Calculated properties

Compound  Symmetry  observed  Method  Differential Raman cross-section per unit volume of the most intense peak above 50 cm⁻¹ [10⁻⁹ per cm and steradian]  Differential Raman cross-section per unit volume summed over all non-LO lines above 50 cm⁻¹ [10⁻⁹ per cm and steradian]  Area fraction of the strongest peak in the Raman spectrum [%]  Highest Γ-point phonon frequency without LO–TO splitting [cm⁻¹]
zircon-type ZrSiO4  -  highest zone-centre phonon 1008 cm⁻¹ (zircon, tetragonal, Raman spectroscopy)  r2SCAN meta-GGA  99.0  305.1  32  1024
NdB3O6  C2/c  -  DFT (PBEsol)  28.4  198.5  14  1418
InSbS3  Pnma  -  r2SCAN+rVV10  6712.8  32125.7  21  322
trigonal BaZn2P2  P-3m1, trigonal  -  r2SCAN meta-GGA  3253.7  6287.1  52  301
orthorhombic SbOF  P212121, orthorhombic  -  r2SCAN+D4  548.3  1495.5  37  775